Computed values

At the HSE06+D3 level, bcc argon shows a density ρ of 1.487 g/cm³, a mean nearest-neighbour (NN) spacing of 3.870 Å, an a-axis length of 4.469 Å and an average of the 8 shortest interatomic distances from the Ar site of 3.870 Å. In experiments on Ar (solid, Fm-3m), the density is 1.622 g/cm³ (solid at melting point).

According to vdW-DF2, RbNaRuF₆ (P312) has a magnetic moment of 0.22 μ_B/atom.

At the r²SCAN+D3(BJ) level, C5H6N2O5 (P-1) (at 3 GPa) shows an electron effective mass of 3.18 mₑ.

According to PBEsol, In4ZrTe4 (P-1) has a formation energy of -0.37 eV/atom.

At the HSE06 level, CsKTeF₆ (P312) shows a density ρ of 3.138 g/cm³, a mean nearest-neighbour (NN) spacing of 2.250 Å, an a-axis length of 6.549 Å, a c-axis lattice parameter of 5.893 Å and an average of the 6 shortest interatomic distances from the Te site of 2.074 Å.

According to HSE06, chalcopyrite silver thioaluminate (P = 2 GPa) has a relative volume change of -2.828 %.

According to PBEsol, Ti₃NbAl₂N₂ (P3m1) has an optical reflectance for 589 nm light of 49.12 %, a real refractive index (589 nm) of 4.019, an extinction coefficient k at 589 nm of 2.531, a real refractive index (193 nm) of 1.648 and an extinction coefficient k at 193 nm of 2.637.

At the LDA level, chromium monosilicide (Pm3̄m) shows a magnetic moment of 0.29 μ_B/atom.

At the r2SCAN level, NiGaO₃ (P6₃/mmc) shows a volume per atom of 10.0 Å³/atom.

At the rev-vdW-DF2 level, lead(II) metasilicate (Pmmn) shows a median optical transition energy of 6.911 eV.

At the MACE-MPA-0+D3(BJ) (machine-learned potential) level, Ga2Se3S2 (Cm) (remark: without LO-TO splitting) shows a highest Γ-point phonon frequency of 316 cm^-1.

According to WC, CuAu₂In₂ (P3̄m1) has an electronic density of states near the Fermi level (within about 0.2 eV) of 0.238 states/eV per atom.

At the HSE06 level, TaSn2 (Fddd) shows a volume per atom of 22.2 Å³/atom. Experiment gives it a volume of 22.04 Å³/atom (diffraction).

According to rev-vdW-DF2, Mg₄Ta₂Pd₃Pt₃ (P4/mmm) has a volume per atom of 15.8 Å³/atom.

At the rev-vdW-DF2 level, HfZrVSe₆ (R3) shows an electronic density of states near the Fermi level (within about 0.2 eV) of 0.527 states/eV per atom, a degree of spin polarisation around EF of 78.42 % and a maximum local spin moment of 1.232 Bohr magnetons.

According to PET-OMat-S (machine-learned potential), Cr2Ir3Pt3 (Fmmm) has a formation energy of -0.17 eV/atom.

At the N12 level, Ga₂Al₃P₅ (Cm) ([100] axis strained uniaxially by +0.75%) shows an E_onset (α = 10 μm⁻¹) of 3.113 eV, an optical reflectance for 589 nm light of 29.06 %, a real refractive index (589 nm) of 3.339, an extinction coefficient k at 589 nm of 0.001, a real refractive index (193 nm) of 1.292 and an extinction coefficient k at 193 nm of 2.800.

At the PBEsol+DMFT level, Co₄Ni₄N (I4/mmm) ([001] axis strained uniaxially by +3.6%) shows a largest local d moment surviving at long times in the paramagnet of 0.763 Bohr magnetons, a maximum instantaneous local moment of a d shell of 1.602 Bohr magnetons and an effective mass enhancement of 2.452.

At the PET-OMat-S (machine-learned potential) level, YInMn₂O₇ (Imma) shows a bulk modulus K of 173 GPa.

At the LDA level, PbSb2O6 (P-31m) (-1.5% biaxial strain in the (0001) plane) shows a volume per atom of 14.2 Å³/atom. In experiments on unstrained PbSb2O6 (P-31m), the volume is 14.54 Å³/atom (diffraction).

According to PBEsol, Ti4FeAu3 (P4/mmm) has a volume per atom of 15.3 Å³/atom.

At the r2SCAN level, BaTiAs₂O₈ (P3̄) shows a volume per atom of 14.4 Å³/atom.

At the PBEsol level, 2H-tungsten(IV) selenide (+1.12% [11̄00]/[112̄0] shear strain) shows a mh* (harmonic average over directions) of 0.887 mₑ. In experiments on WSe2 (1H monolayer, P63/mmc), the hole mass is 0.4 m_e (monolayer, doped, scanning SET compressibility).

According to HSE06, Ac₂SeTeF₂ (P3̄m1) has a formation energy of -3.18 eV/atom.

According to GFN1-xTB (tight binding), TiNb₃S₈ (P3̄m1) (biaxially strained by -1% in the (0001) plane) (remark: doubtful: the cell isn't fully relaxed) has an electronic density of states near the Fermi level (within about 0.4 eV) of 0.986 states/eV per atom, a total energy per atom referenced to zero strain of 3.773 meV per atom and a ⟨σ∥⟩ (tension positive) of -1.424 GPa.

At the HSE06 level, Sr₃Tl (P4/mmm) (keeping the Sr₃Al lattice) shows a calculated band gap of 0.00 eV.

According to r2SCAN, CeCuO₃ (R3̄c) has a formation energy of -2.36 eV/atom.

According to MACE-MPA-0 (machine-learned potential), Sr4Ni3PtIn4 (Pm) has a bulk modulus K of 47 GPa.

According to LDA, EuGe2-type barium silicide (biaxially strained by -1.5% in the (112̄0) plane) has an electronic density of states near the Fermi level (within about 0.2 eV) of 0.346 states/eV per atom and an average band velocity magnitude at EF of 5.839 10⁵ m/s.

At the PBEsol level, PdIn₂ (I4/mcm) shows a volume per atom of 20.0 Å³/atom.

According to PET-OMAD-S (machine-learned potential), In₂Al₃N₃P₂ (R3m) ([0001] axis strained uniaxially by -3%) has a volume per atom of 15.6 Å³/atom.

At the PBEsol level, La₆Co₂Pd (P3̄1m) (P3̄1m atomic arrangement with 67% mixed pairs) shows a volume per atom of 30.2 Å³/atom.